Simulation summary

compound  symmetry  case  method  result  measured
α-SnSe  -  2D sheet, 3 layers  PBEsol  electron affinity χ 3.73 eV  SnSe (orthorhombic (GeS-type, Pnma)): electron affinity = 4.03 eV ((100) face, photoemission plus optical absorption)
ordered Ga0.5Al0.5Sb  Cm  Si dopant on a Sb site (Si_Sb) (site 1 of 8), 6.25% Si  r2SCAN  length of lattice vector a 14.37 angstrom; b lattice parameter 4.324 angstrom; lattice parameter c 15.02 angstrom; average nearest-neighbor distance at the 4-coordinate dopant site 2.442 angstrom; change in average atomic volume -1.680 %  -
wolframite-type MoMnO4  P2/c  -  PBEsol  length of lattice vector a 4.649 angstrom; b lattice parameter 5.630 angstrom; lattice parameter c 4.926 angstrom  -
ferruccite (NaBF4)  -  (001) slab, 10.3 Å film  r2SCAN  ionization potential 9.78 eV  -